Computed values

(11-20) NbTa₂CN₂ surface (#156), film 5.9 angstroms in thickness by optB88-vdW -> E_vac − E_F 4.05 eV
(0 0 1) InPt₃Rh surface (#63), film 7.9 angstroms in thickness by r²SCAN+D3(BJ)-ATM -> average DOS within approximately ±0.2 eV of the Fermi level 1.027 states/eV per atom
Rh2Cu5 (C2/c), (110) surface, 8.3 Å film by r²SCAN+D3(BJ) -> surface energy per unit area 2.58 J m⁻²
Mn3Ge (I4/mmm), neutral Mn-on-Ge antisite, 32-atom cell, Mn-rich by PET-OMat-S (machine-learned potential) -> defect formation enthalpy ΔH_f 0.14 eV
(0 1 0) CdMgSSe surface (#6), film 18.7 angstroms in thickness by HSE -> ionisation energy 6.61 eV
Fe₆CaGe₆ (#191), Pt(Fe) defect, 1/18 substitution by HSE (remark: doubtful: the run may have ended in a false, metastable or unconverged electronic or spin state) -> average DOS within approximately ±0.4 eV of the Fermi level 0.231 states/eV per atom, DOS spin polarization near E_F 3.55 %, net spin magnetisation per cell 1.134 μ_B, largest single-site spin moment (m_max) 2.819 μ_B
C54-Si<sub>2</sub>Ti, potassium incorporated on the titanium sublattice, K doping level: 6.25% by r²SCAN -> a-axis length 4.806 Å, b-axis lattice constant 8.336 Å, length of lattice vector c 8.655 Å, average nearest-neighbor distance at the 10-coordinate dopant site 2.896 Å, relative variation of the volume per atom 3.493 %
K2Ag2TiSe4 (C222), neutral Se-on-Ag antisite (site 2 of 2), 36-atom cell by r²SCAN -> net spin magnetisation per cell 1 μ_B, largest single-site spin moment (m_max) 0.186 μ_B
Cu₂RuSc₈ (#2), neutral V(Sc) defect (next to 1 Cu and 1 Ru), supercell size: 33 atoms, reference: pure elements by r²SCAN (remark: doubtful: a label or description may not fit the structure that was computed) -> defect formation enthalpy ΔH_f 2.04 eV
Sn₂CaSrTe₄ (#10), neutral V(Te) defect (next to 2 Ca, 3 Sn and 1 Sr), periodic cell with 32 atoms by DD-RSH-CAM -> calculated largest spacing between adjacent energy levels near the Fermi level 1.180 eV, calculated E_LUMO − E_HOMO 1.180 eV
(1 0 0) Cs₂GeF₂Cl₄ surface (#139), film 3.5 angstroms in thickness by HSE -> ionisation energy 7.41 eV
(0 1 0) Mo₂AsS₂ surface (#11), film 4.7 angstroms in thickness by r²SCAN -> nearest-neighbor distance averaged over all atoms 2.346 Å, distance between the top and bottom atomic planes of the slab 4.198 Å, closest atom–atom distance 2.281 Å
Cu₂AuPd₅ (#139), neutral Cᵢ defect, periodic cell with 32 atoms by GGA-PBEsol -> average DOS within approximately ±0.4 eV of the Fermi level 0.785 states/eV per atom
(0 1 0) Sn₂In₃Mg surface (#65), film 14.3 angstroms in thickness by HSE -> calculated E_gap 0.00 eV
(1 1 0) IrRuZrSc surface (#216), film 9.1 angstroms in thickness by optB88-vdW -> E_vac − E_F 4.42 eV
Al₅Ag₃ (#99), Pb(Al) defect (site 5 of 5), 1/20 substitution by LDA -> average DOS within approximately ±0.4 eV of the Fermi level 0.334 states/eV per atom
CdZn7S7Se (Pm), neutral S interstitial, 32-atom cell, from the pure elements by GGA-PBEsol -> defect formation enthalpy ΔH_f 1.88 eV
(1 0 0) tetragonal chromium monoboride surface, film 4.3 angstroms in thickness by PBEsol+DMFT -> maximum dynamically screened moment of a d shell in the paramagnetic state 1.699 μ_B, largest instantaneous d-electron local moment 2.598 μ_B, quasiparticle mass renormalisation 2.464
Sc2CoSi2 (C2/m) by HSEsol -> average DOS within approximately ±0.4 eV of the Fermi level 0.465 states/eV per atom
CdCl2-type cadmium dibromide (#166) by HSE06@PBE -> calculated E_gap 3.86 eV; vs measured: band gap = 4.5 eV
Hg₃CdSe₄ (#31), P(Se) defect (site 1 of 3), 1/16 substitution by r²SCAN -> substitution energy E_sub 1.55 eV
(1 0 0) AuY₅Se₄ surface (#87), film 9.0 angstroms in thickness by HSE -> average DOS within approximately ±0.2 eV of the Fermi level 0.475 states/eV per atom
16H polytype of cadmium diiodide (#186) by PET-MAD-S 1.6+D3(BJ) (machine-learned potential) -> atomic volume 35.5 Å³/atom; vs measured: volume = 35.47 Å³/atom (diffraction)
CdHg4ZnS6 (Cm) by SCAN+rVV10 -> calculated E_gap 0.25 eV
Pb2HgF6 (Immm) by r²SCAN -> average electron effective mass 1.11 m0
(1 1 0) SnIn₂Ag₈ surface (#12), film 8.1 angstroms in thickness by MGGAC -> E_vac − E_F 4.20 eV
Pd8In (I4/mmm) by LAK -> average DOS within approximately ±0.4 eV of the Fermi level 1.018 states/eV per atom
(0 1 0) GeSi₂ surface (#11), 7.8 Å slab, dangling bonds saturated with H by r²SCAN+rVV10 -> conduction band minimum below the vacuum level 3.34 eV
Y₈CSe₃S₄ (#166), neutral S(Se) defect, periodic cell with 32 atoms by r²SCAN -> mean outward displacement of first-shell atoms from the defect site -0.066 Å, largest displacement of a host atom 0.085 Å
Sc₃SiC (#221), As(Si) defect, 1/7 substitution by GAM -> average DOS within approximately ±0.4 eV of the Fermi level 0.458 states/eV per atom
ZrTiPt2Si2 (Pmc21), (010) surface, 14.9 Å film by HSE (remark: doubtful: it includes the strain energy of another functional's geometry) -> surface energy per unit area 2.54 J m⁻²
(0 1 0) BiSc₆Se₃ surface (#11), film 7.7 angstroms in thickness by HSE -> average DOS within approximately ±0.2 eV of the Fermi level 0.658 states/eV per atom